{"compound": "SnSbCl", "space_group": "No. 156", "system": "at 6 gigapascals", "method": "PBE+D3(BJ)", "lattice parameter a [Å]": 4.194, "c-axis length [Å]": 5.130, "mass per unit volume [g/cm^3]": 5.864, "average distance from each atom to its closest neighbor [Å]": 2.845, "minimum first-shell coordination distance d_min of Sn [Å]": 2.769, "maximum distance from Sn to its first-shell neighbors [Å]": 2.997}
{"compound": "HgZnSSe", "space_group": "No. 156", "method": "DFT (PBEsol)", "lattice parameter a [Å]": 4.063, "c-axis length [Å]": 6.683, "mass per unit volume [g/cm^3]": 6.551, "average distance from each atom to its closest neighbor [Å]": 2.409}
{"compound": "In2GaAlAs4", "space_group": "R3m", "method": "PBE+D3(BJ)", "formation energy per atom [eV/atom]": -0.25}
{"compound": "LuTaO4 (lutetium tantalate)", "space_group": "No. 31", "method": "SevenNet-l3i5 (machine-learned potential)", "VRH shear modulus G [GPa]": 21.89, "E_Hill [GPa]": 61.45, "Poisson's ratio (Voigt–Reuss–Hill average)": 0.404, "longitudinal wave speed cL in a polycrystal [km s⁻¹]": 4.983, "shear sound speed (polycrystalline) [km s⁻¹]": 2.004, "Debye characteristic temperature from elastic data [K]": 243.7}
{"compound": "Hf3Si3P8", "space_group": "No. 5", "method": "DFT (PBE)", "theoretical band gap Eg [eV]": 0.00}
{"compound": "Mn3Ge", "space_group": "No. 221", "method": "r2SCAN meta-GGA", "remark": "doubtful", "formation energy per atom [eV/atom]": -0.07}
{"compound": "Ti3MoSi3Ge", "space_group": "No. 25", "system": "(100) plane strained biaxially by +2.4%", "method": "DFT (PBEsol)", "cell volume per atom [A^3/atom]": 14.8}
{"compound": "Mg4SSe3", "space_group": "No. 6", "system": "uniaxial strain ∥ [001]: -2.4%", "method": "DFT (PBEsol)", "cell volume per atom [A^3/atom]": 25.0}
{"compound": "zinc-blende SnGe", "system": "sheared by +2.25% between the [110] and [001] axes", "method": "PBE+SOC", "density of states within about 0.2 eV of the Fermi energy [states/eV per atom]": 0.060}
{"compound": "K6InAuS4", "space_group": "No. 148", "method": "PET-OMat-S (machine-learned potential)", "lowest optical phonon frequency at Γ (imaginary shown as negative) [cm-1]": -79.47}
{"compound": "Na4Mg2SeS3", "space_group": "No. 42", "system": "uniaxial strain ∥ [010]: +1.5%", "method": "DFT (PBEsol)", "lowest optical phonon frequency at Γ (imaginary shown as negative) [cm-1]": 99.50, "mean electronic dielectric constant ε∞": 3.614, "orientationally averaged refractive index in the long-wavelength limit": 1.901}
{"compound": "ZrPtGe", "space_group": "No. 216", "method": "DFT (PBE)", "static k value": 21.4}
{"compound": "Ta2CrCo5B2", "space_group": "No. 127", "method": "DFT (PBE)", "cell volume per atom [A^3/atom]": 11.0}
{"compound": "Re2Pt2SnSb", "space_group": "No. 160", "method": "DFT (PBEsol)", "cell volume per atom [A^3/atom]": 19.2}
{"compound": "InGa3N4", "space_group": "P3m1", "method": "r2SCAN meta-GGA", "harmonic mean of the directional hole effective masses [m_0]": 0.543}
{"compound": "Al3P2As", "space_group": "No. 156", "method": "DFT (PBEsol)", "formation energy per atom [eV/atom]": -0.52}
{"compound": "SrRuO3", "space_group": "I4/mcm", "system": "-0.75% uniaxial strain along [100]", "method": "DFT (PBEsol)", "theoretical band gap Eg [eV]": 0.00, "observed": "unstrained SrRuO3 (Pnma): band gap 0 eV (a metal, no gap)"}
{"compound": "Ga4SiO8", "space_group": "No. 12", "system": "at 1.5 gigapascals", "method": "DFT (PBEsol)", "effective mass of electrons [m_0]": 0.30}
{"compound": "Cu4Mn4PAs3", "space_group": "No. 38", "system": "+2% equibiaxial strain in (001), other strain components zero", "method": "DFT (PBEsol)", "remark": "not the ground state; doubtful", "average in-plane stress (σxx + σyy)/2 (tensile > 0) [GPa]": 3.310}
{"compound": "Al2PSb", "space_group": "No. 115", "method": "PBE+D3(BJ)", "theoretical smallest valence-to-conduction band gap at the same k-point [eV]": 0.630}
{"compound": "Ba2LaAg5S6", "space_group": "No. 12", "system": "(001) plane strained biaxially by +1.2%", "method": "CHGNet 0.3.0 (machine-learned potential)", "cell volume per atom [A^3/atom]": 24.9, "observed": "unstrained Ba2LaAg5S6 (C2/m): volume 23.47 Å³/atom (diffraction)"}
{"compound": "zinc-blende SiGe", "space_group": "No. 216", "method": "PET-OMAD-S (machine-learned potential)", "cell volume per atom [A^3/atom]": 21.2}
{"compound": "RbKCo2O4", "space_group": "P-1", "method": "PBE+U", "magnetic moment per atom [μ_B/atom]": 0.00}
{"compound": "LaTiAl2O6", "space_group": "No. 155", "method": "MACE-MPA-0 (machine-learned potential)", "remark": "without LO-TO splitting", "maximum zone-center phonon frequency (no LO-TO splitting) [cm-1]": 770}
{"compound": "TaMoW2CN3", "space_group": "No. 156", "method": "r2SCAN meta-GGA", "remark": "doubtful: it includes the strain energy of another functional's geometry", "formation energy per atom [eV/atom]": -0.51}
{"compound": "Li2Ag", "space_group": "P6/mmm", "method": "DFT (PBEsol)", "cell volume per atom [A^3/atom]": 15.6}
{"compound": "Sc2InAl2N5", "space_group": "No. 12", "system": "(010) plane strained biaxially by +0.5%", "method": "DFT (PBEsol)", "harmonic mean of the directional hole effective masses [m_0]": 0.586, "strain-induced change in total energy [meV per atom]": 0.651, "average in-plane stress (σxx + σyy)/2 (tensile > 0) [GPa]": 2.276}
{"compound": "Sn2SeCTe5", "space_group": "P3m1", "method": "r2SCAN+rVV10", "theoretical band gap Eg [eV]": 0.00}
{"compound": "Hf4Nb2CN5", "space_group": "No. 164", "method": "DFT-LDA", "remark": "doubtful: it includes the strain energy of another functional's geometry", "formation energy per atom [eV/atom]": -1.71}
{"compound": "Mn6AgZnN2", "space_group": "No. 123", "method": "LAK", "remark": "doubtful: it includes the strain energy of another functional's geometry", "formation energy per atom [eV/atom]": 0.11}
{"compound": "ZrVC2", "space_group": "R-3m", "system": "-2.4% uniaxial strain along [11-20]", "method": "DFT-LDA", "theoretical band gap Eg [eV]": 0.00}
{"compound": "TaW6", "space_group": "No. 139", "method": "r2SCAN meta-GGA", "remark": "doubtful", "density of states within about 0.2 eV of the Fermi energy [states/eV per atom]": 0.323}